DFT results

| compound | space group | method | calculated band gap [eV] | expt. |
|---|---|---|---|---|
| Cu4HfTe4 | I-42m | DFT-HSE06 | 2.08 | - |
| O4 Te1 Zn1 | P21/c | DFT-HSE06 | 2.51 | - |
| Bi5 K1 Nb4 O18 | Cm | DFT-HSE06 | 4.25 | - |
| magnesium monoxide | Fm-3m | DFT-HSE06 | 6.68 | band gap 7.8 eV |
| barium metagermanate | P63/mmc | DFT-HSE06 | 5.64 | - |
| Ba4ThO6 | R-3c | DFT-HSE06 | 4.60 | - |
| BaAg2SnS4 | I222 | DFT-HSE06 | 1.39 | band gap 1.88 eV (orthorhombic, single crystal) |
| BaAu2O4 | I41/a | DD-RSH-CAM with spin-orbit coupling | 3.99 | - |
| Ba8 Cd1 O48 Sr7 Ti16 | I4mm | r2SCANh | 3.12 | - |
| Rb2 Se2 | P-62m | DFT-HSE06 | 1.87 | - |
| Mg7Al22O40 | Cm | DFT-HSE06 | 4.71 | - |
| La1 Mo1 N3 | C2/c | DFT-r2SCAN | 2.41 | - |